Cr8Hf2NbTa (space group P-4m2) by r²SCAN → elastic constant C33 328.7 GPa, elastic constant C44 93.12 GPa, Poisson's ratio (Hill average) 0.333, longitudinal speed of sound in a polycrystal 5.765 km/s, transverse speed of sound in a polycrystal 2.883 km/s, elastic Debye temperature 398.1 K
PAt3 (space group R-3), on the lattice of AsAt3 by r²SCAN+D3(BJ) → elastic constant C33 14.46 GPa, elastic constant C44 8.43 GPa, Poisson's ratio (Hill average) 0.171
CuMgRbTe2 (space group I-4m2) by AM05 → elastic constant C33 33.41 GPa, elastic constant C44 8.86 GPa, Poisson's ratio (Hill average) 0.279, longitudinal speed of sound in a polycrystal 2.799 km/s, transverse speed of sound in a polycrystal 1.550 km/s, elastic Debye temperature 166.1 K
Ga4Pd3Sr2Zn (space group P-4m2), in the unit cell of Sr2Au3ZnGa4 by PBEsol → elastic constant C33 85.65 GPa, elastic constant C44 19.56 GPa, Poisson's ratio (Hill average) 0.371, longitudinal speed of sound in a polycrystal 3.581 km/s, transverse speed of sound in a polycrystal 1.623 km/s, elastic Debye temperature 198.6 K
Mg3Pd8Pt (space group R-3m) by r²SCAN → elastic constant C33 234.6 GPa, elastic constant C44 14.01 GPa, Poisson's ratio (Hill average) 0.396, longitudinal speed of sound in a polycrystal 4.451 km/s, transverse speed of sound in a polycrystal 1.845 km/s, elastic Debye temperature 241.9 K
GaIr3Mg2 (space group R-3m) by PBEsol → elastic constant C33 280.2 GPa, elastic constant C44 57.43 GPa, Poisson's ratio (Hill average) 0.354, longitudinal speed of sound in a polycrystal 4.598 km/s, transverse speed of sound in a polycrystal 2.187 km/s, elastic Debye temperature 290.8 K
O6Sc3Y (space group R-3) by r²SCAN → elastic constant C33 202.6 GPa, elastic constant C44 61.74 GPa, Poisson's ratio (Hill average) 0.267, longitudinal speed of sound in a polycrystal 7.922 km/s, transverse speed of sound in a polycrystal 4.466 km/s, elastic Debye temperature 625.3 K
GeNbTa (space group I4/mmm) by HSE06 → elastic constant C33 392.5 GPa, elastic constant C44 50.05 GPa, Poisson's ratio (Hill average) 0.352
CO2 (space group P42/mnm) by optPBE-vdW → elastic constant C33 14.36 GPa, elastic constant C44 7.92 GPa, Poisson's ratio (Hill average) 0.340 [lab value: CO2 (Pa-3): Poisson's ratio 0.26 (80 K)]
C4Ga4Si (space group P63mc), in the unit cell of Al4SiC4 by r²SCAN → elastic constant C33 450.0 GPa, elastic constant C44 118.5 GPa, Poisson's ratio (Hill average) 0.240, longitudinal speed of sound in a polycrystal 8.237 km/s, transverse speed of sound in a polycrystal 4.819 km/s, elastic Debye temperature 711.5 K
AlCdPt6 (space group P4/mmm), in the unit cell of Pt6InAl by PBEsol → elastic constant C33 299.6 GPa, elastic constant C44 100.8 GPa, Poisson's ratio (Hill average) 0.354, longitudinal speed of sound in a polycrystal 4.307 km/s, transverse speed of sound in a polycrystal 2.050 km/s, elastic Debye temperature 276.9 K
Mn4NbW (space group P-3m1) by r²SCAN → elastic constant C33 451.9 GPa, elastic constant C44 78.77 GPa, Poisson's ratio (Hill average) 0.363, longitudinal speed of sound in a polycrystal 6.105 km/s, transverse speed of sound in a polycrystal 2.828 km/s, elastic Debye temperature 408.4 K